First-principles data

When Cs2NaGdCl6 double perovskite is calculated with an estimate of Ce³⁺'s light (r2SCAN+U ΔSCF and a learned potential's force constants), the Ce(III) luminescence Stokes shift (est.) is 0.13 eV and the predicted full width at half maximum of each of the two Ce³⁺ emission sub-bands at 300 K is 140 meV.
We ran HSE on Mg2PN3 (space group Cmc21) and found that its calculated bandgap is 5.06 eV. Experimentally, it has a band gap of 5.0 eV (powder, diffuse reflectance).
We ran GGA-PBEsol on NaNiAsO4 (space group R-3, rhombohedral) and found that its mass per unit volume is 3.95 g/cc and its energy relative to the most stable decomposition products is 74 meV/atom.
When a (10-17) slab of NaTbO2 (space group R-3m, rhombohedral) is calculated with r²SCAN, the specific surface energy is 0.89 J m⁻².
When Ba3Sn2 (space group R-3) is calculated with HSE, the calculated bandgap is 0.00 eV.
When a (221) slab of Ni2AuAl (space group P4/mmm, tetragonal) (NSP calculation) is calculated with r²SCAN, the specific surface energy is 1.87 J m⁻².
We ran r²SCAN on Y6BiO12 (space group R-3) and found that its elongation of the equilibrium morphology is 1, its flatness of the Wulff polyhedron is 1.03, its dominant facet family's share of the equilibrium crystal shape (ECS) area is 63 %, its area-averaged γ of the equilibrium crystal shape (ECS) is 0.933 J m⁻², its E_f of a 5 nm nanoparticle is -3.135 eV atom⁻¹ and its sphericity (Wulff construction) is 0.88.
When Ag2HgGeTe3S (space group Cm, monoclinic) is calculated with G0W0 with spin-orbit coupling, the calculated bandgap is 0.63 eV.